Q: What does GFN1-xTB (tight binding) give for SnSi5C3Ge3 in #8?
A: The V/N is 16.3 A^3/atom.

Task: estimate the r2SCAN result for Cd2Bi2S4IBr in Cm (+3.6% biaxial strain in the (001) plane).
Answer: V/N 27.6 A^3/atom

Q: What does r²SCAN+D3(BJ) give for Pt4S3Se5 in #156 (+2.4% biaxial strain in the (0001) plane)?
A: The V/N is 20.0 A^3/atom.

Q: What does MACE-MPA-0 (machine-learned potential) give for Mg3SeTe2 in #164?
A: The V/N is 24.6 A^3/atom.

Task: estimate the PET-MAD-S 1.6 (machine-learned potential) result for Cd3P2 in P-3m1.
Answer: V/N 21.4 A^3/atom
Experimentally, Cd3P2 (Pn-3m) has a volume of 22.25 Å³/atom (diffraction).

Task: estimate the BKS (force field) result for beta-quartz silica (+1.5% biaxial strain in the (10-10) plane).
Answer: V/N 14.0 A^3/atom
When unstrained SiO2 (P6222) is measured, the volume is 13.23 Å³/atom (diffraction).

Task: estimate the PBEsol result for Hg5S3SeTe in R3m.
Answer: V/N 27.9 A^3/atom

Q: What does PBEsol give for SnGe in #119 (at 6 GPa)?
A: The V/N is 20.9 A^3/atom.

Q: What does PBEsol give for Sc7Cl10 in C2/m?
A: The V/N is 23.6 A^3/atom.
In the lab, it shows a volume of 23.71 Å³/atom (diffraction).

Q: What does PBE give for LaYO3 (lanthanum yttrium oxide) in #156 (+3% biaxial strain in the (10-10) plane)?
A: The V/N is 15.6 A^3/atom.

Q: What does PBEsol give for MgSnCS in #160?
A: The V/N is 20.1 A^3/atom.

Task: estimate the PBEsol result for Pb2ZrSnO6 in #107.
Answer: V/N 14.1 A^3/atom

Q: What does PBEsol give for zabuyelite (lithium carbonate) in #15?
A: The V/N is 9.7 A^3/atom.
As measured, Li2CO3 (C2/c) has a volume of 9.74 Å³/atom (diffraction).

Task: estimate the PET-OMat-S (machine-learned potential) result for Mg5SSe4 in #160.
Answer: V/N 26.2 A^3/atom

Task: estimate the BLYP result for SrNb2C2 in #10 (+2% biaxial strain in the (010) plane).
Answer: V/N 19.0 A^3/atom

Task: estimate the PBE result for VSi in Cmmm.
Answer: V/N 13.0 A^3/atom